Simulation summary

1. orthorhombic calcium magnesium silicide in Pnma: BLYP volume per atom 23.6 Å³/atom; vs experiment: volume = 22.68 Å³/atom (100 K, diffraction)
2. Sr2YNbO6 in P21/c: RPBE computed band gap E$_g$ 3.32 eV; vs experiment: band gap = 3.9 eV (powder, diffuse reflectance)
3. cubic perovskite BZO: MS2 volume per atom 14.8 Å³/atom; vs experiment: volume = 14.73 Å³/atom (diffraction)
4. cubic gallium(III) phosphide: PET-OMATPES (a learned potential that was trained on r²SCAN), at its own relaxed structure and not DFT's volume per atom 20.2 Å³/atom; vs experiment: volume = 20.24 Å³/atom (diffraction)
5. orthorhombic titanium(III) oxybromide in Pmmn: LAK (remark: in its own antiferromagnetic order) magnetic moment 0.00 μB/atom
6. rock salt cobalt monoxide in Fm$\bar{3}$m: rVV10 (remark: the same as without the splitting, since it is a metal in rVV10) highest zone-centre mode frequency (LO/TO splitting included) 363 1/cm; vs experiment: zone-centre LO phonon = 520 cm⁻¹ (rock-salt, neutron scattering)
7. orthorhombic RuGa$_2$ in Fddd: vdW-DF2 a 4.972 Å, unit-cell edge length b 8.661 Å, lattice constant c 8.894 Å; vs experiment: a = 8.19, c = 8.712 Å (orthorhombic TiSi2 type, ceramic, powder XRD, on the paper's own axes)
8. Cs2Hg3S4 in Ibam: PBEsol a 6.288 Å, unit-cell edge length b 11.573 Å, lattice constant c 14.230 Å; vs experiment: a = 6.278, b = 11.601, c = 14.431 Å (293 K, diffraction, on the paper's own axes)